Calculated properties

* BaPtAl2 (R3m): RPA@r²SCAN energy of formation -0.73 eV per atom
* TiSTe (No. 164), -3% biaxial strain in the (0001) plane: HSEsol calculated band gap 0.00 eV
* InAl3TeSe3 (Cm): HSE06+D3(BJ) volume 26.3 Å³ per atom
* YIn2AlN4 (Pm): DFT (LDA) volume 14.1 Å³ per atom
* Ga3P2Sb (No. 8): PET-OMAD-S (machine-learned potential) (remark: without LO-TO splitting) top optical phonon 355 cm⁻¹ [experimental value: Ga3P2Sb (alloy, F-43m): highest zone-centre phonon = 335 cm⁻¹ (film, Raman scattering)]
* K2NaInI4 (P2/m): DFT-PBEsol transverse speed of sound in a polycrystal 1.320 km/s, elastic Debye temperature 128.5 K
* TiV2Ga3 (Cmmm), -1.2% uniaxial strain along [010]: DFT-HSE06 density of states within about 0.2 eV of the Fermi level 0.304 states/eV per atom, energy relative to the unstrained cell 0.846 meV/atom, uniaxial stress, positive in tension -1.453 GPa
* CaRu2P2 (No. 139): DFT-r2SCAN (remark: without LO-TO splitting) top optical phonon 381 cm⁻¹